Computed values

PBEsol+DMFT predicts that L21 TaCo₂Al has a largest persistent d-electron local moment in the paramagnet of 0.497 μB and a maximum short-time (τ = 0) d-shell moment of 1.457 μB. MACE-MPA-0 (machine-learned potential) predicts that a neutral Lu vacancy in CaLu2O4 (Fd-3m) (28-atom cell, from the pure elements) has an E_form of 12.69 eV. As measured, undoped TiO2 (rutile, P42/mnm) has a band gap of 3.02 eV (direct). HSE06 predicts that La incorporated on the Ti sublattice (La_Ti) in rutile titanium dioxide (6.25% La) has a theoretical largest gap near EF of 3.315 eV and a theoretical HOMO-LUMO gap of 0.000 eV. MN12-SX gives lanthanum yttrium oxide (Pmn2₁) a theoretical band gap of 3.95 eV. HSE12s predicts that V₂AgGa intermetallic (P2₁/m) has an electronic density of states near the Fermi level (within about 0.4 eV) of 0.412 states/eV per atom. r2SCAN+SOC gives F incorporated on the O sublattice (F_O) in magnesium scandium zirconium oxide (MgSc₂ZrO) (P2/m) (1 in 6) an electronic density of states near the Fermi level (within about 0.4 eV) of 0.644 states/eV per atom. mBEEF predicts that the (001) face of CoNi₄ intermetallic (I4/m) (5.2 Å film) has a work function Φ of 4.78 eV. r2SCAN+SOC predicts that the (0001) face of hafnium digermanide (P6₂22) (16.3 Å film) has a work function Φ of 3.82 eV. r2SCAN+rVV10 predicts that the (001) face of niobium nickel arsenide (NbNiAs) (Pnma) (14.4 Å film) has an electronic density of states near the Fermi level (within about 0.2 eV) of 0.506 states/eV per atom. r²SCAN gives a neutral vacant In site (Va_In) in Hf₆PtIn₂ intermetallic (P-62m) (27-atom cell, from the pure elements) an E_form of 2.88 eV. BEEF-vdW predicts that the (010) surface of Sc5BiSe4 (Immm) (8.3 Å film) has a work function Φ of 3.38 eV. r²SCAN predicts that Ti substituting for Ga in wurtzite GaP (P63mc) (1 in 18) has a length of lattice vector a of 3.855 Å, a lattice parameter c of 6.348 Å, a mean dopant–neighbour distance over the 4 closest atoms of 2.416 Å and an atomic volume change ΔΩ/Ω0 of 0.817 %. Measurements on VNi2Al (Fm-3m) find a band gap of 0 eV (Heusler, a metal, no gap). HSE06 predicts that L21 VNi₂Al has a theoretical band gap of 0.00 eV. HISS predicts that the (100) surface of Li2CdSiS4 (I-4) (14.0 Å film) has an E_vac − E_VBM of 6.77 eV. r2SCAN+D3(BJ) gives titanium tantalum niobium phosphide (Ti₄TaNbP₂) (Amm2) a volume per atom of 15.2 Å³ per atom. rVV10 predicts that an isolated sheet of arsenic(III) oxide (C2) (1 layer) has an E_vac − E_VBM of 6.17 eV. PBEsol predicts that the (100) face of lanthanum copper phosphide (LaCu₂P₂) (I4/mmm) (3.9 Å film) has an E_surf of 1.22 J/m2. SG4 gives a neutral Sn vacancy (site 4 of 4) in Au3Cu5Sn8 (P-3m1) (48-atom cell) an electronic density of states near the Fermi level (within about 0.4 eV) of 0.355 states/eV per atom. HSE06 predicts that Na incorporated on the Ca sublattice (Na_Ca) (site 2 of 3) in calcium gadolinium oxide (Ca₃Gd₄O₉) (R3) (1 in 6) (remark: doubtful: the cell isn't fully relaxed) has a theoretical largest gap near EF of 4.536 eV, a total magnetic moment per cell of 55 μB and a maximum local spin moment of 6.934 μB. PBEsol+DMFT predicts that Br incorporated on the S sublattice (Br_S) in Ge1 Mn2 S4 (I4₁/amd) (1 in 16) has a largest persistent d-electron local moment in the paramagnet of 4.104 μB and a maximum short-time (τ = 0) d-shell moment of 4.199 μB. LDA gives cesium platinum sulfide (Cs₂Pt₃S₄) (Fmmm) (remark: doubtful: it includes the strain energy of another functional's geometry) an E_f of -0.86 eV atom⁻¹. HSE06 predicts that CaPd4In2Sn (R-3m) has an electronic density of states near the Fermi level (within about 0.4 eV) of 0.272 states/eV per atom. PET-OMat-S (machine-learned potential) gives Y2HfAs3 (C2/m) a volume per atom of 22.8 Å³ per atom. HSE06 gives a (010) slab of zirconium platinum germanide (Zr₂PtGe) (about 8 Å thick (on the ordered crystal's own axes), with Ag for the outermost Pt) an electronic density of states near the Fermi level (within about 0.2 eV) of 0.706 states/eV per atom. r²SCAN predicts that Sb incorporated on the Te sublattice (Sb_Te) (next to 2 Be and 2 Zn) in beryllium zinc telluride (BeZn₃Te₄) (P-4m2) (1 in 16) has a length of lattice vector a of 4.213 Å, a lattice parameter c of 12.15 Å, a mean dopant–neighbour distance over the 4 closest atoms of 2.531 Å and an atomic volume change ΔΩ/Ω0 of -0.282 %. r2SCAN+D3(BJ) gives a neutral vacant P site (Va_P) in As1 Ca2 Cu2 P1 (P-6m2) (24-atom cell, from the pure elements) (remark: doubtful: it includes the strain energy of another functional's geometry) an E_form of 4.37 eV. Measurements on CuSO4 (Pnma) find a volume of 11.36 Å³/atom (diffraction). PBEsol predicts that CuSO4 (P-42c) has a volume per atom of 13.2 Å³ per atom. MS1 predicts that titanium nickel arsenide (TiNiAs) (Pnma) (remark: doubtful: it includes the strain energy of another functional's geometry) has an E_f of -0.84 eV atom⁻¹. LDA gives the (100) surface of SrLaAgSe3 (P21/m) (22.9 Å film) an E_vac − E_VBM of 5.32 eV. MEAM (force field) predicts that the (10-11) surface of Fe5Al2 (R-3m) (10.2 Å film) has an E_surf of 2.10 J/m2. SOGGA11 predicts that Lu incorporated on the Sc sublattice (Lu_Sc) in ScAgZn₂ intermetallic (Fm-3m) (1 in 8) has a substitution energy E_sub of 0.16 eV. LDA predicts that the (010) face of silver thallium sulfide (AgTlS) (Pnma) (4.3 Å film) has an electron affinity χ of 2.93 eV.